DFT results

formula, space group, case, method, remark, result, experimental value
SSb5Sr8, I-4, "neutral Sr_i, 28-atom cell", HSE, -, density of electronic states g(E) within roughly 0.4 eV on either side of the Fermi level 0.001 states/eV per atom, -
β-silicon nitride, P63/m, -, GGA-PBEsol, -, calculated band gap 4.18 eV, "Si3N4 (c (cubic), Fd-3m): band gap = 4.8 eV"
La5Lu3O28Si8, P1, -, r²SCAN, -, volume 13.0 Å3/atom, -
Fe2Si2U, I4/mmm, -, r²SCAN, -, density of electronic states g(E) within roughly 0.4 eV on either side of the Fermi level 0.674 states/eV per atom; degree of spin polarisation around EF 27.12 %; maximum spin magnetic moment on a single atom 1.976 μ_B, -
Co2Hf3Sc2, P-1, -, HSE, -, density of electronic states g(E) within roughly 0.4 eV on either side of the Fermi level 0.800 states/eV per atom, -
MnSe4TiV, P1, "Cd_Ti, 1 in 4", PET-OMat-S (machine-learned potential), -, substitutional energy 2.49 eV, -
(0 0 1) Ba3CaMg surface, Cmcm, 12.5 Å film, HSEsol, -, work function φ 2.48 eV, -
(0 1 0) AsP5Y6 surface, C2/m, 17.9 Å film, r²SCAN+SOC, doubtful: it includes the strain energy of another functional's geometry, E_surf 1.64 J/m^2, -
Ti3SnC, P4/mbm, "(100) surface, 5.9 Å film", HSE, doubtful: it includes the strain energy of another functional's geometry, E_surf 2.18 J/m^2, -
ClH2HgN, Pmma, "neutral N_i, 40-atom cell, from the pure elements", LDA, doubtful: it includes the strain energy of another functional's geometry, defect formation energy 2.01 eV, -
(0 0 1) scheelite-type cesium pertechnetate surface, -, 13.9 Å film, HSE, -, E_surf 0.10 J/m^2, -
Ag3Pd2Pt, P-3m1, -, WC, -, density of electronic states g(E) within roughly 0.4 eV on either side of the Fermi level 0.689 states/eV per atom, -
HfSiTi, P-62m, -, GGA-PBEsol, -, incompressibility 153 GPa, -
(0 1 0) O7Sc2Zr2 surface, C2/m, 13.3 Å film, GGA-PBEsol, -, E_vac − E_CBM 2.92 eV, -
ZrNbRu2, P4/mmm, "neutral Nb-on-Ru antisite, 32-atom cell, from the pure elements", HSE, doubtful: it includes the strain energy of another functional's geometry, defect formation energy -0.15 eV, -
(11-20) In2IrMg4Pd surface, P-6m2, 9.2 Å film, GGA-PBEsol, -, E_surf 1.06 J/m^2, -
Ca2I6Mn, -, "Te_I in a sheet, 1 in 24", r²SCAN, -, substitutional energy 2.05 eV, -
Ag2LaY, Fm-3m, "Pt_Ag, 1 in 16", GGA-PBEsol, -, density of electronic states g(E) within roughly 0.4 eV on either side of the Fermi level 0.913 states/eV per atom, -
Cu3PS2Se2, Pmn21, -, HSE03, -, calculated largest energy gap near the Fermi level 1.399 eV; calculated occupied-unoccupied gap 1.399 eV, -
Ag2K2S4Zr, C222, -, HSE, -, calculated band gap 2.94 eV, -
(1 0 1) BeCu2I4 surface, I-42m, 15.8 Å film, SG4, -, ionization energy 5.18 eV, -
Al3As6B2In, P1, "Ga_Al (site 2 of 3), 1 in 6", WC, doubtful: it includes the strain energy of another functional's geometry, substitutional energy 0.30 eV, -
C4SiTa4Ti3, P3m1, "Mo_Ta (site 1 of 4), 1 in 16", r²SCAN, -, lattice parameter a 3.080 Å; lattice constant c 18.72 Å; average distance from the impurity site to the 12 nearest atoms 3.029 Å; volumetric strain based on volume per atom -0.445 %, -
WP2 (tungsten diphosphide), Cmc21, -, r²SCAN, -, calculated band gap 0.00 eV, "band gap = 0 eV (a metal, no gap)"
TaMnRh6, P4/mmm, "Nb substituting for Ta, 1 in 4", r²SCAN, -, substitutional energy 0.23 eV, -
Na2PtSe2, Cmc21, "Li substituting for Na (8-fold site), 1 in 12", HSE, -, calculated largest energy gap near the Fermi level 1.806 eV; calculated occupied-unoccupied gap 1.806 eV, -
Al3As2BiGaP, Cm, -, GGA-PBEsol, -, isotropic aggregate VS 2.750 km/s; ΘD (elastic) 315.3 K, -
AlCuPdZn, -, "(110)-oriented slab, about 11 Å thick, with Sn for the outermost Al", HSE, -, density of electronic states g(E) within roughly 0.2 eV on either side of the Fermi level 0.231 states/eV per atom, -
AsLa8NP2S3, C2/m, -, GGA-PBEsol, -, E_form -1.68 eV/atom, -
Zr6N6TeS2, P-31m, -, PET-OMAD-S (machine-learned potential), -, E_form -1.72 eV/atom, -
B7N4P3, Cm, "two-dimensional structure, 2 layers", TASK, doubtful, ionization energy 3.84 eV, -
CoFeSi2Sr, I-4m2, -, GGA-PBEsol, -, softest optical mode frequency at q = 0 (negative if unstable) 159.0 cm⁻¹, -